G0W0 with the Wannier-Mott model (from r2SCAN) predicts that cristobalite-like GeSe2 (I-42d, no. 122) (remark: estimated for the indirect exciton, with the direct one at 2.96 eV, and with the binding by the Wannier-Mott model) has a calculated optical gap by G0W0 and the Bethe-Salpeter equation of 2.72 eV. Experiment gives GeSe2 (P21/c) a band gap of 2.74 eV (at an unstated temperature).

G0W0 with the Bethe-Salpeter equation (from r2SCAN) predicts that GeTe2Se2S6O18F6 (P-1, no. 2) has a calculated optical gap by G0W0 and the Bethe-Salpeter equation of 2.14 eV, an energy of the lowest direct exciton by G0W0 and the Bethe-Salpeter equation of 2.15 eV and a calculated binding energy of the exciton that the optical gap counts of 1.63 eV.

G0W0 with the Bethe-Salpeter equation (from r2SCAN) gives YSbO4 (C2/c, no. 15) (remark: estimated for the indirect exciton, with the direct one at 4.43 eV) a calculated optical gap by G0W0 and the Bethe-Salpeter equation of 4.32 eV.

G0W0 with the Bethe-Salpeter equation (from r2SCAN) predicts that GeNbCl5F3 (P-1) has a calculated optical gap by G0W0 and the Bethe-Salpeter equation of 1.05 eV, an energy of the lowest direct exciton by G0W0 and the Bethe-Salpeter equation of 1.05 eV and a binding energy of the lowest singlet exciton on G0W0's levels of 2.59 eV.